DFT results

At the optB88-vdW level, Sr4As2N in I4/mmm, No. 139 (remark: doubtful: it includes the strain energy of another functional's geometry) shows a ΔHf of -1.07 eV per atom.
According to WC, AuIrTe2 in R-3m, No. 166 (remark: doubtful: it includes the strain energy of another functional's geometry) has a ΔHf of -0.01 eV per atom.
According to r2SCAN+rVV10, Y3ZrCo6Al2 in R3m, No. 160 has a ΔHf of -0.17 eV per atom.
At the DFT-HSE06 level, AgSn4 in Ccce, No. 68 shows a ΔHf of 0.12 eV per atom.
At the DFT-HSE06 level, Ta2Ru3Al in Cmmm, No. 65 shows a ΔHf of -0.76 eV per atom.
At the DFT-HSE06 level, KS8 in I-4m2, No. 119 shows a ΔHf of -0.04 eV per atom.
According to mBEEF, Cs2BaCaZnSe4 in Cm, No. 8 has a ΔHf of -1.56 eV per atom.
At the DFT (LDA) level, HfPd2Te6 in R-3, No. 148 shows a ΔHf of -0.40 eV per atom.
At the PET-OMAD-S (machine-learned potential) level, RhCu7 in P4/mmm, No. 123 shows a ΔHf of 0.02 eV per atom.
According to PET-MAD-S 1.6+D3(BJ) (machine-learned potential), Ba2AuSb in R-3m, No. 166 has a ΔHf of -1.13 eV per atom.
According to DFT-PBEsol, Mg6Tl2N in Fm-3m, No. 225 has a ΔHf of -0.26 eV per atom.
At the DFT-r2SCAN level, Ta2Fe3Mn in R-3m, No. 166 shows a ΔHf of -0.09 eV per atom.
At the MACE-MPA-0 (machine-learned potential) level, InBNAs in R3m, No. 160 shows a ΔHf of 0.18 eV per atom.
According to DFT-HSE06, BaCa2PSb in P4mm, No. 99 has a ΔHf of -1.16 eV per atom.
At the DFT-PBEsol level, PbMg3Se2Te2 in Amm2, No. 38 shows a ΔHf of -0.81 eV per atom.
At the vdW-DF2 level, LaGa2 in P6/mmm, No. 191 shows a ΔHf of -0.58 eV per atom. In the lab, it shows a formation enthalpy of -208 kJ/mol (give or take 0.025, by direct synthesis calorimetry).
At the MS-B86bl level, Ti2SnN in P6_3/mmc, No. 194 shows a ΔHf of -1.05 eV per atom.
At the DFT-PBEsol level, PbCdSn2Se4 in C2/m shows a ΔHf of -0.46 eV per atom.
At the DFT-HSE06 level, CaLaPt in Cmcm, No. 63 shows a ΔHf of -0.86 eV per atom.
At the DFT-PBEsol level, AgAlSeTe in I2_12_12_1, No. 24 shows a ΔHf of -0.42 eV per atom.
According to rVV10, Ti3Cu2 in I4/mmm, No. 139 has a ΔHf of -0.08 eV per atom.
At the rSCAN level, Al3PAsSb in Imm2, No. 44 (remark: doubtful: it includes the strain energy of another functional's geometry) shows a ΔHf of -0.51 eV per atom.
According to optB86b-vdW, Ti3Ta2NbCu3Ru3 in Cmm2, No. 35 (remark: doubtful: it includes the strain energy of another functional's geometry) has a ΔHf of -0.24 eV per atom.
According to MACE-MPA-0 (machine-learned potential), B3GaN4 in P3m1, No. 156 has a ΔHf of -0.73 eV per atom.